BeZn2CdSeTe3 (space group Pm, No. 6), external pressure of 2 GPa by r2SCAN -> static dielectric constant 9.7
calcium metavanadate (space group C2/m, No. 12) by r2SCAN -> static dielectric constant 11.2 [experiment: static permittivity 10.2 (ceramic, microwave frequency)]
BeCd3S2Se2 (space group R3m) by PBEsol (remark: doubtful) -> static dielectric constant 10.2
BaGa2Se2Te2 (space group Cccm) by PBEsol (remark: doubtful) -> static dielectric constant 11.9
ordered Mg0.2Zn0.8O (space group I-4m2, No. 119) by PBEsol (remark: doubtful) -> static dielectric constant 9.2
ordered AgCd0.5Zn1.5AlS4 (space group P1, No. 1) by PBEsol -> static dielectric constant 8.8
ordered Ca2PCl0.5Br0.5 (space group P2/m, No. 10) by PBEsol -> static dielectric constant 14.2
CdGaAlSTe3 (space group P1, No. 1) by r2SCAN -> static dielectric constant 10.1
copper aluminium diselenide (space group P42/m, No. 84) by r2SCAN+D4 -> static dielectric constant 6.5 [experiment: CuAlSe2 (I-42d): static permittivity 8.28 (in the basal plane, polarised infrared reflectivity)]
PbSn2ZnS4 (space group Cm, No. 8), ε_biax = +1.5% in the (100) plane by r2SCAN -> static dielectric constant 22.4
Ba2CN2BrI (space group Cm, No. 8), external pressure of 3 GPa by r2SCAN -> static dielectric constant 7.7
CdZn4S2Te3 (space group Cm) by r2SCAN -> static dielectric constant 10.4
Ca2OBrI (space group C2/m, No. 12) by PBEsol -> static dielectric constant 7.8
hexagonal lanthana (space group P-3m1, No. 164) by r2SCAN -> static dielectric constant 26.1 [experiment: static permittivity 30 (approximate)]
Ti2Pt2GeSi (space group R3m) by LDA (remark: doubtful) -> static dielectric constant 23.4
IrAsSe (space group P213, No. 198) by PBEsol -> static dielectric constant 21.7